First-principles data

formula	symmetry	system	experimental value	functional	remark	result
gamma-TiCu	P4/nmm	-1% biaxial strain in the (100) plane	-	DFT (PBE)	doubtful: it includes the strain energy of another functional's geometry	E_strain 5.532 meV/atom
ThTi2O6	C2/m	-	-	DFT (r2SCAN)	-	calculated E_gap 3.4 eV
tetragonal BTO	P4mm	-	volume 12.85 Å³/atom (diffraction)	DFT-LDA	-	volume 12 Å³ per atom
NbN	Fm-3m	-	volume 10.50 Å³/atom (diffraction)	DFT (PBEsol)	-	volume 10 Å³ per atom
Ge5SiN8	I-4	-	-	MACE-MPA-0 (machine-learned potential)	-	softest optical mode frequency at q = 0 (negative if unstable) 150.3 cm⁻¹
Al2SeS	R3m	-	-	DFT-LDA	-	ΔEf -0.8 eV/atom
GaS (gallium(II) sulfide)	-	nanosheet, -1.2% equibiaxial in-plane strain	-	WC	-	calculated E_gap 2.8 eV
Cd2Ga2O5	P-3m1	at a pressure of 6 GPa	-	PBE0@PBE	-	calculated E_gap 2.7 eV